Simulation summary

We ran HSE06 on a nanosheet of Hf$_{2}$S$_{3}$Se and found that its ⟨d$_{NN}$⟩ is 2.556 angstrom, its vertical distance between the top and bottom atoms is 3.296 angstrom, its lattice constant a is 3.660 angstrom, its lattice parameter b is 12.67 angstrom and its Hf-site bond length averaged over the 6 nearest neighbours is 2.569 angstrom.
We ran r2SCAN on tetragonal NpSe$_{2}$ (P4/nmm, no. 129) and found that its formation energy from the elements is -1.62 eV per atom.
When tetragonal HfMn$_{2}$Sb$_{2}$ (I4/mmm, no. 139) is calculated with LDA, the density of electronic states g(E) within roughly 0.2 eV on either side of the Fermi level is 0.876 states/eV per atom, the degree of spin polarisation around E$_{F}$ is 1.29 % and the highest spin moment of any atom is 2.375 Bohr magnetons.
Experiment gives BF2 (P21/c) a volume of 14.07 Å³/atom (diffraction). We ran r2SCAN+rVV10 on cubic BF$_{2}$ (Fm$\bar{3}$m, no. 225) and found that its V/N is 9.0 Å³/atom.
When LiBSe2 (I-42d) is calculated with evGW0@PBEsol, the computed VBM–CBM gap is 3.10 eV.
We ran vdW-DF2 on hcp Lu (uniaxial strain ∥ [11$\bar{2}$0]: +0.75%) and found that its density of electronic states g(E) within roughly 0.2 eV on either side of the Fermi level is 1.788 states/eV per atom, its average electron speed at the Fermi level is 2.831 10⁵ m/s, its E$_{strain}$ is 0.351 meV/atom and its uniaxial stress (+ tensile, − compressive) is 0.555 GPa.
When orthorhombic Ga$_{3}$Al$_{2}$AsNP$_{3}$ (C222$_{1}$, no. 20) ((001) in-plane biaxial strain of +1.5%, no out-of-plane cell relaxation) is calculated with PET-MAD-S 1.6 (machine-learned potential), the E$_{strain}$ is 5.201 meV/atom and the mean biaxial stress (tension positive) is 2.908 GPa.
We ran PBEsol on A15 Zr$_{3}$Au ((111)-plane biaxial strain: +3%) (remark: doubtful) and found that its E$_{strain}$ is 17.40 meV/atom.
We ran MS2 on trigonal SnGeSi (P$\bar{3}$m1, no. 164) and found that its density of electronic states g(E) within roughly 0.2 eV on either side of the Fermi level is 0.190 states/eV per atom.
We ran vdW-DF-C09 on MgSc2Ir (P4/mmm) (+1% biaxial strain in the (110) plane) and found that its density of electronic states g(E) within roughly 0.2 eV on either side of the Fermi level is 0.609 states/eV per atom, its average electron speed at the Fermi level is 3.974 10⁵ m/s, its E$_{strain}$ is 1.415 meV/atom and its mean biaxial stress (tension positive) is 1.048 GPa.
When orthorhombic Hf$_{4}$Ni$_{3}$Co (Pmmm, no. 47) is calculated with PBEsol, the density of electronic states g(E) within roughly 0.2 eV on either side of the Fermi level is 0.938 states/eV per atom.
When orthorhombic TaCu (Cmcm, no. 63) is calculated with r2SCAN, the lattice constant a is 2.661 angstrom, the lattice parameter b is 10.53 angstrom, the unit cell dimension c is 4.221 angstrom, the D$_{calc}$ is 13.73 g cm⁻³ and the ⟨d$_{NN}$⟩ is 2.575 angstrom.